First-principles data

1. rock salt SrO, geometry: r2SCAN: G0W0 from r2SCAN, plus r2SCAN's shift by spin-orbit coupling calculated Eg (direct) 5.70 eV; vs observed: smallest direct gap = 5.79 eV (NaCl structure, 2 K, at X)
2. CsLu7Se11 (Cmce), geometry: r2SCAN-rVV10: HISS calculated Eg (direct) 2.73 eV
3. KCu3S2 (C2/m), geometry: r2SCAN: LAK calculated Eg (direct) 1.04 eV; vs observed: band gap = 1.46 eV (powder, UV-vis absorption)
4. yttrium gallium garnet (Y3Ga5O12): BLYP calculated Eg (direct) 3.29 eV; vs observed: band gap = 6.6 eV (garnet, 298 K)
5. EuTiO3 (Pm-3m): hybrid DFT (HSE06) calculated Eg (direct) 0.62 eV
6. CsErZnSe3 (Cmcm): LAK (remark: 4f levels left out) calculated Eg (direct) 2.91 eV; vs observed: optical gap = 2.56 eV (for the face normal to the 10.9 Å axis, at an unstated temperature, by optical absorption, on a single crystal)
7. K2AgIn3Se6 (C2/c): B3LYP calculated Eg (direct) 2.19 eV
8. Ga4SnSe7 (Pc), geometry: r2SCAN-rVV10: r2SCAN0 calculated Eg (direct) 3.65 eV; vs observed: band gap = 2.55 eV
9. Pb2MnO4 (P-421c): HSEsol calculated Eg (direct) 2.59 eV
10. galena (PbS), geometry: r2SCAN-rVV10: G0W0 from PBE calculated Eg (direct) 0.78 eV; vs observed: smallest direct gap = 0.41 eV (rocksalt, 300 K)
11. KCN (Pmmn): hybrid DFT (HSE06) calculated Eg (direct) 7.20 eV
12. Pd3P2S8 (P-3m1), geometry: r2SCAN-rVV10: evGW0 calculated Eg (direct) 2.93 eV
13. Ca5(BO3)3F (Cm): DFT (PBE) calculated Eg (direct) 4.26 eV
14. Ba3ThSe7 (Imm2): HSEsol calculated Eg (direct) 1.76 eV
15. RbAuI3 (C2/m), geometry: r2SCAN-rVV10: CAM-B3LYP calculated Eg (direct) 2.98 eV
16. orthorhombic SmCrO3: PBE+D3 (remark: 4f levels left out) calculated Eg (direct) 1.52 eV
17. Mg2Si (Fm-3m), geometry: r2SCAN: DD-RSH-CAM calculated Eg (direct) 2.41 eV; vs observed: smallest direct gap = 2.27 eV (antifluorite, E0 transition at k = 0, tentative assignment, electroreflectance)
18. bixbyite-type Tl2O3: r2SCANh calculated Eg (direct) 0.17 eV; vs observed: band gap = 1.4 eV
19. Cs2Hg6S7 (P42nm): revTPSS calculated Eg (direct) 0.75 eV; vs observed: band gap = 1.61 eV
20. Ce15B8N25 (R-3c): hybrid DFT (HSE06) calculated Eg (direct) 0.58 eV
21. ThOTe (P4/nmm): HSE06, corrected for spin-orbit coupling (remark: it relaxed far from the starting structure) calculated Eg (direct) 1.05 eV; vs observed: optical gap = 1.45 eV (at an unstated temperature, by optical absorption, on a single crystal)
22. Tl2TeBr6 (P4/mnc), geometry: r2SCAN-rVV10: G0W0 from HSE06 calculated Eg (direct) 3.62 eV; vs observed: optical gap = 2.06 eV (optical)
23. carlinite (Tl2S): hybrid DFT (HSE06) (remark: it relaxed far from the starting structure) calculated Eg (direct) 1.55 eV; vs observed: band gap = 1.12 eV (anti-CdI2-type superstructure, optical absorption)
24. δ-Y2S3 (P21/m): optB86b-vdW calculated Eg (direct) 1.44 eV; vs observed: band gap = 2.58 eV (monoclinic)
25. sinoite (Si2ON2): PBE0 calculated Eg (direct) 7.33 eV
26. ThOS (P4/nmm), on the r2SCAN structure: LAK calculated Eg (direct) 1.88 eV; vs observed: band gap = 2.22 eV (single crystal, single-crystal optical absorption)
27. Sr2Si5N8 (Pmn21): r2SCAN0 calculated Eg (direct) 5.58 eV; vs observed: band gap = 4.68 eV (orthorhombic, powder, diffuse reflection spectroscopy)
28. CuSe3Br (Pmna): hybrid DFT (HSE06) calculated Eg (direct) 2.45 eV
29. diamond cubic Si: RPBE calculated Eg (direct) 2.55 eV; vs observed: smallest direct gap = 3.4 eV (300 K)
30. PbCl2-type BaBr2, geometry: r2SCAN-rVV10: QSGW calculated Eg (direct) 7.67 eV
31. n = 2 Ruddlesden–Popper Sr3Ti2O7: DFT (r2SCAN) calculated Eg (direct) 2.61 eV
32. KBO2 (R-3c): PBE0 calculated Eg (direct) 6.60 eV